Formula, Space group, Case, Theory, Remark, Result, lab value
barium carbonate (BaCO3), Pnma, "(001)-oriented surface, 13.3 Å thick film", PBE+D3(BJ), -, electron affinity 0.53 eV, -
GaN10Sc6Y3, Amm2, -, PBEsol, -, density 5.109 g/cm³; mean distance to the nearest neighbour 2.186 Å; lattice constant a 4.588 Å; lattice constant b 4.585 Å; lattice constant c 23.06 Å; mean distance from Ga to its 6 nearest neighbours 2.353 Å, -
costibite (cobalt antimony sulfide), -, -, PBE, -, volume 17.6 Å³ per atom, volume 17.15 Å³/atom (diffraction)
L10 iron platinum, -, "(110)-oriented surface, 7.6 Å thick film", PBE, doubtful: it includes the strain energy of another functional's geometry, surface energy 2.33 J/m², -
BAs, P3m1, "sheet, 4 layers", LDA, doubtful, hole mass (harmonic mean over directions) 0.539 m_e, -
CaGa3Si, I4mm, "(100)-oriented surface, 6.8 Å thick film", PET-OMat-S (machine-learned potential), -, surface energy 0.47 J/m², -
ordered WTe1.5S0.5, Cm, -, LDA, -, hole mass (harmonic mean over directions) 1.416 m_e, -
orthorhombic iron tetraboride, -, "(010)-oriented surface, 5.3 Å thick film", PET-OMat-S (machine-learned potential), -, surface energy 3.87 J/m², -